First-principles data

* SrRuO3 [Pnma]: r2SCAN meta-GGA calculated E_g 0.00 eV [experiment: band gap 0 eV (a metal, no gap)]
* CdHg2Cs2Se3S [C2/m, #12]: HSE06 hybrid DFT calculated E_g 2.34 eV
* Al2MgSiN4 [I-42m, #121]: r2SCANh calculated E_g 4.52 eV
* B2AsP [P-4m2, #115]: HSE06 hybrid DFT calculated E_g 1.80 eV
* HgZn2Te3 [Cc]: HSE06 hybrid DFT calculated E_g 1.33 eV
* V2ZrCrO6 [R3, #146]: HSE06 hybrid DFT calculated E_g 1.34 eV
* W15Te6Se10S14 [Cm, #8]: HSE06+D3 calculated E_g 0.95 eV
* BeZnTe2 [Pna21, #33]: G0W0 with spin-orbit coupling calculated E_g 2.92 eV
* ZnAg2GeTe4 [I-42m, #121]: HSE06 hybrid DFT calculated E_g 0.34 eV
* Sn7Ir3O20 [Cmmm]: HSE06 hybrid DFT calculated E_g 1.65 eV
* AgCd2GaTe4 [I-42m]: HSE06 hybrid DFT calculated E_g 1.41 eV
* MgRh2TiO6 [Pc]: r2SCAN+U calculated E_g 1.48 eV
* TaInO3 [Fd-3m, #227]: TASK calculated E_g 0.00 eV
* ThCoBi [F-43m]: HSE06 hybrid DFT calculated E_g 1.08 eV
* FeNi2Cu [P4/mmm]: r2SCAN meta-GGA calculated E_g 0.00 eV
* NF3 [Pa-3, #205]: HSE06 hybrid DFT calculated E_g 9.20 eV